{"formula": "AlB2-type YB2", "case": "-0.75% uniaxial strain along [1-100]", "xc": "PET-OMAD-S (machine-learned potential)", "E_strained − E_unstrained [meV per atom]": 0.697, "uniaxial normal stress (compression negative) [GPa]": -2.448}
{"formula": "BiScAl2O6", "sg": "I-42m", "case": "at 4 GPa", "xc": "DFT-PBEsol", "directional harmonic mean hole mass ⟨1/mh*⟩⁻¹ [m₀]": 0.974}
{"formula": "orthorhombic Ba2CaAs2", "sg": "Cmc2_1", "xc": "MACE-MPA-0 (machine-learned potential)", "atomic volume [Å³/atom]": 36.7}
{"formula": "tetragonal CuSnO2", "sg": "P4mm", "xc": "DFT (LDA)", "remark": "doubtful: it relaxed to a cell whose proportions differ from the given one's by over 8%", "heat of formation [eV atom⁻¹]": -1.00}
{"formula": "trigonal YIn2N3", "sg": "P-3m1", "xc": "DFT-PBE", "remark": "doubtful", "static εr": 45.1}
{"formula": "tetragonal CuI2", "sg": "P4_2/nmc", "xc": "r2SCAN+D3(BJ)", "bulk modulus K [GPa]": 20}
{"formula": "rock-salt HfN", "sg": "Fm-3m", "xc": "DFT-PBE", "N(E) within ~0.2 eV of EF [states/eV per atom]": 0.311, "average band velocity magnitude at EF [10⁵ m/s]": 10.71, "Voigt–Reuss–Hill shear modulus [GPa]": 155.6, "aggregate Young's modulus Y (VRH) [GPa]": 392.0, "elastic modulus C11 [GPa]": 589.4, "elastic modulus C12 [GPa]": 113.1, "measured": "shear modulus 202 GPa (cubic), Young's modulus 420 GPa (ceramic, 298 K, 5% porosity), C11 679 GPa (295 K, neutron scattering), C12 119 GPa (rock salt)"}
{"formula": "tetragonal Sr2MgWO6", "sg": "I4/m", "case": "+1% uniaxial strain along [001]", "xc": "SevenNet-l3i5 (machine-learned potential)", "E_strained − E_unstrained [meV per atom]": 0.602, "uniaxial normal stress (compression negative) [GPa]": 1.467}